Calculated properties

## TiZrMn2O6 (R3)
PBE results
remark: not the ground state
volume: 11.7 Å³ per atom

## Ni3Pd2RuSi3 (Amm2), (001)-plane biaxial strain: +3%, cell clamped out of plane
PBEsol results
mean nearest-neighbor separation: 2.355 Å
shortest Si–neighbor distance in the first coordination shell: 2.284 Å
maximum distance from Si to its first-shell neighbors: 2.650 Å

## SnSrO3 (P6_3mc)
PBE results
calculated VBM–CBM gap: 2.22 eV
measured: SnSrO3 (Pnma): band gap 3.9 eV (powder, 295 K, UV-Vis-NIR reflectance)

## CsIF2 (R-3m)
PBE+D3(BJ) results
volume: 27.8 Å³ per atom

## B6As (R-3m)
PBE results
volume: 9.3 Å³ per atom

## Mo2W5Ta (Pm)
rev-vdW-DF2 results
DOS near E_F (about ±0.2 eV): 0.449 states/eV per atom

## 1T-HfSe2 (P-3m1), +1.6% uniaxial deformation along [11-20], cell otherwise fixed
HSE06@PBE results
calculated VBM–CBM gap: 1.08 eV
measured: unstrained HfSe2 (P-3m1): band gap 1.24 eV (300 K, transmittance and thermoreflectance)

## Na2IrO3 (C2/m), -2.4% uniaxial strain along [010]
PBEsol results
DOS near E_F (about ±0.4 eV): 0.478 states/eV per atom
spin polarization ratio near the Fermi energy: -38.97 %
maximum site-projected spin moment: 0.442 μ_B
strain-induced change in total energy: 2.614 meV atom⁻¹
uniaxial normal stress (compression negative): -3.119 GPa
measured: unstrained Na2IrO3 (C2/m): ordered moment 0.22 μB (for Ir, zigzag order, neutron diffraction)

## SnSi2O6 (C222)
PET-OMAD-S (machine-learned potential) results
volume: 16.2 Å³ per atom

## AlB2-type MoB2, (0001) biaxial strain, ε = -1%
PBEsol results
perpendicular strain ε_⊥ along the (0001) normal: 1.101 %

## Ag2CrSiO5 (P4/nmm)
PBE+U results
unit-cell parameter a: 6.601 Å
c: 5.256 Å

## MgSnTe2 (P4/mmm)
MACE-MPA-0 (machine-learned potential) results
remark: without LO-TO splitting
ω_max(Γ): 94 cm^-1

## L21 AlAu2Mn
PBE results
volume: 16.3 Å³ per atom

## Co2Fe2N (P4/mmm), at 5 GPa
PBE results
volume: 10.3 Å³ per atom

## TaNb3P4 (Pmm2)
PET-MAD-S 1.6 (machine-learned potential) results
volume: 15.9 Å³ per atom

## BiSbTe3 (Pnma)
PBEsol results
remark: doubtful: the gap is so narrow that the bands may be inverted
directionally averaged hole effective mass (harmonic mean): 0.158 mₑ
measured: BiSbTe3 (R-3m): hole mass 0.14 m_e (single crystal, cyclotron mass, p-type metallic sample, Shubnikov-de Haas oscillations)

## Mo2ZrHfO8 (C222)
PBE results
DOS near E_F (about ±0.4 eV): 0.339 states/eV per atom
spin polarization ratio near the Fermi energy: 74.61 %
maximum site-projected spin moment: 1.556 μ_B

## ZrS2 (P2_1/c), uniaxially strained by +1.5% along [001]
GFN1-xTB (tight binding) results
remark: doubtful
average electron effective mass: 3.54 mₑ

## 2H-LiNbS2 (P63/mmc), at 4 GPa
PBE results
calculated VBM–CBM gap: 0.70 eV

## orthorhombic TiBaO3, (001) biaxial strain, ε = -0.8%
PBEsol results
total (electronic + ionic) dielectric constant: 119.8
measured: unstrained TiBaO3 (orthorhombic, Amm2): static permittivity 800 (213 to 268 K, approximate, below 1e8 Hz)

## HTaO3 (R-3c), at 4 GPa
r2SCAN+rVV10+SOC results
volume: 8.7 Å³ per atom

## ZnGa6SiN8 (P-42m)
PET-OMat-S (machine-learned potential) results
Voigt–Reuss–Hill shear modulus: 106.1 GPa
VRH Young's modulus: 263.2 GPa
elastic constant C11: 260.7 GPa
elastic constant C12: 125.5 GPa
elastic constant C13: 124.6 GPa
elastic constant C33: 252.7 GPa

## lautite (CuAsS) (Pnma)
LDA results
volume: 18.4 Å³ per atom
measured: volume 19.35 Å³/atom (298 K, diffraction)

## Co3PtSi4 (R3)
PBEsol results
ρ: 8.763 g/cm^3
mean nearest-neighbor separation: 2.343 Å
unit-cell parameter a: 6.350 Å
c: 7.882 Å
average of the 13 shortest interatomic distances from the Pt site: 2.611 Å

## Al2CoMo (P4/mmm)
PBE results
remark: doubtful: the average over energy may be far from the value at the Fermi level itself, and can even change the other way
DOS near E_F (about ±0.2 eV): 0.617 states/eV per atom

## MgNaSb (P4/nmm)
SevenNet-l3i5 (machine-learned potential) results
softest optical mode frequency at q = 0 (negative if unstable): 59.69 cm^-1

## Zn2TlNaF6 (Pmm2), at 7.5 GPa
PBE results
remark: doubtful
directionally averaged hole effective mass (harmonic mean): 1.454 mₑ

## WSeTe (P6_3mc)
LDA results
volume: 21.8 Å³ per atom

## hcp Re, (0001) biaxial strain, ε = +0.75%
PET-OMAD-S (machine-learned potential) results
remark: without LO-TO splitting
ω_max(Γ): 148 cm^-1

## GeSi3 (R3m), (0001) biaxial strain, ε = +2%
PBEsol results
volume: 21.4 Å³ per atom

## HgNSe3 (C2/m)
vdW-DF-cx results
formation enthalpy: 0.34 eV per atom

## CdZnO2 (Cm), P1 order with 54% unlike pairs
PBEsol results
calculated VBM–CBM gap: 0.00 eV